First-principles data

Ga2AlPAs2 [I-4m2] was studied in PBE+D2, where its electron effective mass m* equals 0.09 m_e.

wurtzite boron nitride (biaxially strained by +0.8% in the (11-20) plane) was studied in PBE, where its electron effective mass m* equals 0.41 m_e.

NaCl-type strontium monoselenide (uniaxial strain ∥ [110]: -1.6%) was studied in PBE (remark: doubtful), where its electron effective mass m* equals 0.38 m_e.

Within WC, cubic BAs [F-43m] (+2.4% biaxial strain in the (111) plane, other dimensions held) is found to have an electron effective mass m* of 0.31 m_e.

When unstrained CdTe (F-43m) is measured, the electron mass is 0.11 m_e (density-of-states). zinc-blende CdTe [F-43m] (-1% biaxial strain in the (110) plane) was studied in PBEsol, where its electron effective mass m* equals 0.05 m_e.

When unstrained CaO (phase not stated) is measured, the electron mass is 0.5 m_e (700 K, Hall mobility). Within PBE, calcia (uniaxial strain ∥ [111]: +0.8%) is found to have an electron effective mass m* of 0.59 m_e.

In experiments on unstrained InP (F-43m), the electron mass is 0.079 m_e (band edge). zinc-blende InP [F-43m] (-1.5% biaxial strain in the (001) plane) was studied in RPBE, where its electron effective mass m* equals 0.04 m_e.

Within PBE+D3(BJ), Al2GaP2As [I-4m2] (remark: doubtful) is found to have an electron effective mass m* of 0.35 m_e.

In the lab, unstrained AlAs (F-43m) shows an electron mass of 0.71 m_e (density-of-states, X minimum). Within PBE, aluminium arsenide (biaxially strained by +1% in the (111) plane) is found to have an electron effective mass m* of 0.33 m_e.

In the lab, unstrained GaAs (F-43m) shows an electron mass of 0.067 m_e (bulk). Within PBE+D3(BJ), gallium(III) arsenide (shear strain of +0.75% between the [110] and [001] directions) is found to have an electron effective mass m* of 0.02 m_e.

Experimentally, unstrained ZnS (zincblende, F-43m) has an electron mass of 0.34 m_e (average mass at zone centre). zinc-blende ZnS [F-43m] (+3% biaxial strain in the (001) plane, other dimensions held) was studied in PBE, where its electron effective mass m* equals 0.17 m_e.

GaAlSb2 [P-4m2] was studied in rSCAN, where its electron effective mass m* equals 0.13 m_e.

Within PBEsol, AlYO3 [P3m1] is found to have an electron effective mass m* of 0.38 m_e.

Sr4SeS3 [Pm-3m] was studied in PBE, where its electron effective mass m* equals 0.38 m_e.

Sc3AlN4 [I4/mmm] (biaxially strained by +1% in the (001) plane) was studied in LDA (remark: doubtful: the gap is so narrow that the bands may be inverted), where its electron effective mass m* equals 0.20 m_e.

Cu4I3Br [P-43m] was studied in PBEsol, where its electron effective mass m* equals 0.14 m_e.

Within RPBE, SiGeO4 [I41md] is found to have an electron effective mass m* of 0.38 m_e.

tetragonal magnesium difluoride was studied in LAK, where its electron effective mass m* equals 0.52 m_e.

Within PBE+D3(BJ), aluminium nitride is found to have an electron effective mass m* of 0.30 m_e.

K4HCl3 [Pm-3m] was studied in PBEsol, where its electron effective mass m* equals 0.96 m_e.

In experiments on unstrained Cu2O (cuprite, Pn-3m), the electron mass is 0.99 m_e. Within PBEsol, cuprite (dicopper oxide) (-1.5% (001) biaxial strain, out-of-plane dimension fixed) is found to have an electron effective mass m* of 0.96 m_e.

scheelite calcium tungsten oxide was studied in PBEsol, where its electron effective mass m* equals 3.42 m_e.

Within LDA, potassium lanthanum sulfide [R-3m] is found to have an electron effective mass m* of 0.60 m_e.

Within PBEsol, NaTaN2 [R-3m] (-2.4% biaxial strain in the (11-20) plane, other dimensions held) (remark: doubtful) is found to have an electron effective mass m* of 0.55 m_e.

Al4P3As [R3m] was studied in LDA, where its electron effective mass m* equals 0.31 m_e.

cubic double perovskite PMW (constrained to the Ba2MgWO6 lattice) was studied in r²SCAN, where its electron effective mass m* equals 1.05 m_e.

Within revPBE, CaCd2P2 [P-3m1] (constrained to the CaZn2P2 lattice) is found to have an electron effective mass m* of 0.46 m_e.

cubic trilithium antimonide (shear strain of +1.8% between the [001] and [110] directions) was studied in GLLB-SC (remark: doubtful: differences from other cells or methods may come from unequal k-meshes, smearings or other settings), where its electron effective mass m* equals 0.36 m_e.

InAlP2 [P3m1] (biaxially strained by -1.6% in the (0001) plane) was studied in GLLB-SC, where its electron effective mass m* equals 0.37 m_e.

Al2PSb [P3m1] (at p = 1 GPa) was studied in r2SCAN+D4, where its electron effective mass m* equals 0.19 m_e.

3R-copper indium oxide was studied in vdW-DF-cx (remark: doubtful: the gap is so narrow that the bands may be inverted), where its electron effective mass m* equals 0.44 m_e.

ScInN2 [P4/mmm] was studied in PBEsol, where its electron effective mass m* equals 0.12 m_e.